PET-OMat-S (machine-learned potential) gives Mn2AlIn (P4/mmm) a cell volume per atom of 15.4 A^3/atom. DFT-PBEsol gives triclinic Sc10CoRu (P-1) a cell volume per atom of 20.9 A^3/atom. hybrid DFT (HSE06) gives La4CoBiSb (Amm2) a cell volume per atom of 30.1 A^3/atom. MACE-MPA-0 (machine-learned potential) predicts that trigonal PbGeSeO6 (P312) (+0.75% uniaxial strain along [0001]) has a cell volume per atom of 13.4 A^3/atom. optPBE-vdW gives rhombohedral ZrHf2SiC4 (R3m) a cell volume per atom of 11.8 A^3/atom. rVV10 gives fcc Ar a cell volume per atom of 34.1 A^3/atom. DFT (r2SCAN) gives tetragonal MgHg4Se2Te3 (I-4m2) a cell volume per atom of 32.8 A^3/atom. DFT-PBEsol predicts that rhombohedral Mg2SnHg2Se5 (R3m) has a cell volume per atom of 22.6 A^3/atom. DFT-PBEsol gives hexagonal SiO2 (P6322) (-2.4% uniaxial strain along [11-20]) a cell volume per atom of 15.5 A^3/atom. As measured, unstrained SiO2 (P3221) has a volume of 12.56 Å³/atom (298 K, diffraction). rVV10 gives monoclinic C8H8BrNTe2 (P21) a cell volume per atom of 13.0 A^3/atom. DFT (r2SCAN) predicts that chalcopyrite CdSiAs2 (I-42d) (+1% uniaxial strain along [001]) has a cell volume per atom of 24.0 A^3/atom. DFT-PBEsol predicts that orthorhombic Hf2SSeTe2 (Pmm2) (at 1 GPa) has a cell volume per atom of 26.8 A^3/atom.